PBE run on Al3ScO6 (Cm) finished: direction-averaged hole mass m_h (harmonic mean) = 0.797 m_e
revPBE run on AlInO3 (R-3c) finished: formation energy = -1.99 eV/atom
PBEsol run on CaNiO2 (R-3m) (remark: doubtful: it includes the strain energy of another functional's geometry) finished: formation energy = -1.82 eV/atom
PBEsol run on B33 NiZr, pressurized to 10 GPa finished: atomic volume = 15.2 Å^3/atom; vs lab value: NiZr (Cmcm) at ambient pressure: volume 16.65 Å³/atom (diffraction)
mBJ run on Cd2B2O5 (P-1) finished: electron band mass = 0.52 m_e
HSE06@PBE run on Al2Y3InN6 (Cm) finished: computed lowest direct bandgap = 2.463 eV
r2SCAN run on fluorite IrO2 (remark: doubtful) finished: ΔE (vs. Pa-3 phase) = 350.0 meV per atom
LDA run on MoNbS2Se2 (P-6m2), -3% biaxial strain parallel to (0001) finished: average DOS within approximately ±0.2 eV of the Fermi level = 0.500 states/eV per atom
PBE+D4 run on SiC (P-6m2) finished: atomic volume = 8.9 Å^3/atom; vs lab value: SiC (R3m): volume 10.33 Å³/atom (diffraction)
PBEsol run on FeCoPd2 (Cmmm) finished: magnetic moment = 1.43 μB per atom
GFN1-xTB (tight binding) run on ordered WSe1.75S0.25 (Cm), -3% biaxial strain in (001), no Poisson relaxation (remark: doubtful) finished: electron band mass = 0.48 m_e
PBEsol run on Al4Te2SeS (P3m1) finished: computed band gap = 0.82 eV
MACE-MPA-0 (machine-learned potential) run on Al2NiTa (I-4m2) finished: lowest zone-center optical phonon frequency (negative if imaginary) = 111.1 cm-1
PBE run on SnHfSrPbO6 (Pmmm), pressurized to 3 GPa (remark: without LO-TO splitting) finished: top zone-centre optical mode = 800 cm-1
SevenNet-l3i5 (machine-learned potential) run on BaCaW2S6 (P4/mmm) finished: lowest zone-center optical phonon frequency (negative if imaginary) = -87.92 cm-1
HSE06@PBE run on Mo3S5Te, freestanding sheet, biaxial strain ε_∥ = +1% (remark: doubtful) finished: E_vac − E_VBM = 5.39 eV